DFT results

ordered HfSe1.5Te0.5 [P-3m1, #164] by DFT (LDA) (remark: doubtful: it includes the strain energy of another functional's geometry) => formation energy -1.18 eV/atom
Ge6Si5Sn [P3m1, #156] by HSEsol (remark: doubtful: the step to a band edge, which was taken from another method's bands, may not hold here) => calculated Eg^dir 0.432 eV
Ga2N7Sc5 [C2/m, #12] by MACE-MPA-0 (machine-learned potential) => compression modulus 197 GPa
bct tin [I4/mmm, #139], Immm starting geometry by DFT (LDA) => density of states within about 0.2 eV of the Fermi energy 0.504 states/eV per atom, average vF 16.06 10⁵ m/s, arithmetic mean of the Voigt and Reuss shear moduli 12.57 GPa, isotropic Young's modulus in the Voigt–Reuss–Hill (VRH) scheme 35.07 GPa, total energy relative to the beta-tin structure 66.66 meV/atom, Poisson's ratio from the Hill-averaged bulk and shear moduli 0.395 [experiment: Sn (I41/amd): Poisson's ratio 0.33 (293 K, annealed); Sn (body-centred tetragonal, I41/amd): Young's modulus 55 GPa; Sn (tetragonal, I41/amd): shear modulus 20.38 GPa (polycrystal)]
Fe2Co3Ga [P4/mmm] by DFT (PBEsol) => a 2.826 angstrom, lattice constant c 8.378 angstrom, crystal density 8.893 g/cm³, mean nearest-neighbour (NN) spacing 2.424 angstrom, minimum distance from Ga to its nearest neighbors 2.473 angstrom, largest Ga–ligand distance in the first coordination shell 2.473 angstrom
Cu4S3Se [P3m1] by DFT (PBE) => volume per atom 18.5 Å3/atom
AsGa2InP2 [P3m1, #156] by PET-MAD-S 1.6 (machine-learned potential) => volume per atom 22.9 Å3/atom
ordered Hf0.5Ti0.5WSi4 [Amm2, #38] by DFT (r2SCAN) => density of states within about 0.4 eV of the Fermi energy 0.383 states/eV per atom
AgCu3O2 [R-3m, #166] by SevenNet-0 (machine-learned potential) => arithmetic mean of the Voigt and Reuss shear moduli 11.28 GPa, isotropic Young's modulus in the Voigt–Reuss–Hill (VRH) scheme 32.28 GPa, c11 93.82 GPa, c12 53.53 GPa, c13 74.44 GPa, c33 147.3 GPa
AgCo3Cu3Ni [P-6m2, #187] by LAK => density of states within about 0.2 eV of the Fermi energy 0.590 states/eV per atom, spin polarization P close to the Fermi level -54.79 %, maximum local spin moment 2.033 μ_B
K6MnTe4 [P63mc], spins alternating (0001) planes by DFT (PBEsol) => volume per atom 38.4 Å3/atom [experiment: K6MnTe4 (P63mc): volume 39.30 Å³/atom (diffraction)]
cadmium sulfide [P6_3/mmc, #194], uniaxially strained by +2% along [11-20] by GW (G0W0 from PBE) => calculated band gap Eg 1.37 eV [experiment: unstrained CdS (P63mc): band gap 2.42 eV (bulk)]
GaHf2LiO6 [P4/mmm, #123] by DFT (r2SCAN) => density of states within about 0.2 eV of the Fermi energy 0.476 states/eV per atom
Co5Fe6Ni [Cmmm, #65], (001) plane strained biaxially by +1% by WC => magnetic moment 2.17 μB per atom
Mg2GeSiO6 [R3], +3% shear strain between [11-20] and [0001] by MACE-MPA-0 (machine-learned potential) => strain energy per atom 2.303 meV/atom, tangential stress 2.579 GPa
orthorhombic H2NNa, uniaxially strained by +3% along [001] by DFT (PBEsol) => static k value 5.4
NbPS10Ta2 [Pmm2, #25] by DFT (PBEsol) => calculated band gap Eg 0.00 eV
CNZr2 [P4/mmm, #123], uniaxially strained by +0.75% along [100] by DFT (PBEsol) => lowest zone-center optical phonon frequency (negative if imaginary) 214.2 cm-1
δ′-dititanium nitride, (001) plane strained biaxially by -0.75% by DFT (PBEsol) => density of states within about 0.2 eV of the Fermi energy 0.401 states/eV per atom, strain energy per atom 2.235 meV/atom, mean in-plane stress (negative in compression) -3.817 GPa
Se4SnTi [P3m1, #156], uniaxially strained by +0.75% along [0001] by PBE+D3(BJ) => lowest zone-center optical phonon frequency (negative if imaginary) 21.40 cm-1
Sr2SnS4 [Ama2], +2.4% biaxial strain in the (010) plane, other dimensions held by DFT (PBEsol) => me* 0.37 m_0
CrTaO4 [I41md], no spin by PBE0 => calculated band gap Eg 0.00 eV [experiment: CrTaO4 (alloy, P42/mnm): band gap 2.82 eV (UV-vis diffuse reflectance)]
strontium iodide [Fm-3m, #225] by DFT (r2SCAN) => compression modulus 24 GPa
Ta2WReS8 [Pmm2], +2% biaxial strain in the (010) plane by DFT (LDA) => density of states within about 0.4 eV of the Fermi energy 0.217 states/eV per atom